DFT results

When the (110) surface of GaHf₅Mn₄ (P4/mmm) (film thickness 8.9 Å) is calculated with HSE06 hybrid DFT, the calculated E_gap is 0.00 eV.
When the (110) surface of cobalt phosphosulphide (P2₁/c) (film thickness 11.3 Å) is calculated with HISS, the calculated E_gap is 0.56 eV. Experiment gives bulk CoPS (pyrite-type derivative, tetragonal) a band gap of 0.4 eV (298 K).
We ran PBEsol+DMFT on NbSi₆TaW (Fmm2) and found that its calculated E_gap is 0.00 eV.
We ran r2SCAN meta-GGA on TeTi₂ (I4/mmm) and found that its calculated E_gap is 0.00 eV.
We ran HSE06 hybrid DFT on the (100) surface of Ge₂NiTi (P4/nmm) (film thickness 11.0 Å) and found that its calculated E_gap is 0.00 eV.
When the (112̄0) surface of Al₃Cu₃Pt₄ (P3m1) (film thickness 8.3 Å) is calculated with HSEsol, the calculated E_gap is 0.00 eV.
When an ultrathin sheet of SSe₃SnTa (Pm) (1-layer-thick film) is calculated with HSE06+D3(BJ), the calculated E_gap is 0.00 eV.
When S₃Se₃Sn₄Te₂ (Pm) is calculated with r2SCAN+rVV10, the calculated E_gap is 0.00 eV.
We ran HISS on the (010) surface of Nb8Fe (Fmmm) (4.8 Å film) and found that its calculated E_gap is 0.00 eV.
When Hf₃Mg₈Pb₄Zr (I4/mmm) is calculated with HISS, the calculated E_gap is 0.00 eV.
We ran DFT (PBEsol) on a thin (100)-oriented layer of C₂CoSc (thickness ~12 Å, Fe replacing the outermost Co atoms) and found that its calculated E_gap is 0.00 eV.
We ran HSE06 hybrid DFT on a thin (0001)-oriented layer of In₃Ti₄ (~12 Å thick ({0001} of the parent hexagonal lattice)) and found that its calculated E_gap is 0.00 eV.
We ran GW (G0W0@r2SCAN) on AsCa₂H (P4/nmm) and found that its calculated E_gap is 1.89 eV.
When the (010) surface of Mg4La2IrRh (Amm2) (4.1 Å film) is calculated with HSE06 hybrid DFT, the calculated E_gap is 0.00 eV.
When a thin (100)-oriented layer of Al₃IrLa (around 9 Å in thickness) is calculated with HSE06 hybrid DFT, the calculated E_gap is 0.00 eV.
We ran vdW-DF-cx on a thin (101̄0)-oriented layer of PtScSn (around 8 Å in thickness) and found that its calculated E_gap is 0.00 eV.
When Rh5CuAl4 (P4/mmm) is calculated with DFT (PBEsol), the calculated E_gap is 0.00 eV.
We ran r2SCAN meta-GGA on zinc-blende iron mononitride and found that its calculated E_gap is 0.00 eV.
We ran HSE12 on the (11-20) surface of ZnAlSbTe (R3m) (6.5 Å film) and found that its calculated E_gap is 1.41 eV.
When FeMnS₃ (P2₁/m) is calculated with HSEsol, the calculated E_gap is 0.00 eV.
When the (112̄0) surface of Co₂FeNi₄ (R3m) (film thickness 6.1 Å) is calculated with DFT (PBEsol), the calculated E_gap is 0.00 eV.
When the (0001) surface of CrPt₃ (P6₃/mmc) (film thickness 11.2 Å) is calculated with HSE06 hybrid DFT, the calculated E_gap is 0.00 eV.
When the (100) surface of Ge₃NiY (Cmmm) (film thickness 6.1 Å) is calculated with HISS, the calculated E_gap is 0.00 eV. Experiment gives bulk Ge3NiY (Cmmm) a band gap of 0 eV (a metal, no gap).
When cobalt metastannate (R3̄) is calculated with r2SCAN meta-GGA (remark: doubtful), the calculated E_gap is 0.77 eV.
We ran r2SCAN meta-GGA on Cu₂HfP₂ (P3̄m1) and found that its calculated E_gap is 0.00 eV.
When the (110) surface of Fe₄Ir (I4/m) (film thickness 9.1 Å) is calculated with HSE06 hybrid DFT, the calculated E_gap is 0.00 eV.
When the (10-10) surface of Ca2MgAg3 (P-3m1) (13.0 Å film) is calculated with HSE06 hybrid DFT, the calculated E_gap is 0.00 eV.
We ran DFT (PBEsol) on Nb₄PdTa₅ (P4/mmm) and found that its calculated E_gap is 0.00 eV.
When the (010) surface of BeTe₂Zn (Pna2₁) (film thickness 16.5 Å) is calculated with DFT (PBEsol), the calculated E_gap is 1.92 eV.
We ran N12-SX on BeMg₂S₂Se (Cm) and found that its calculated E_gap is 4.14 eV.
We ran r2SCAN+rVV10 on Cu3AsS2Se2 (Fmm2) and found that its calculated E_gap is 0.00 eV.
When Mo₅Ta₃ (I4mm) is calculated with HSE06 hybrid DFT, the calculated E_gap is 0.00 eV.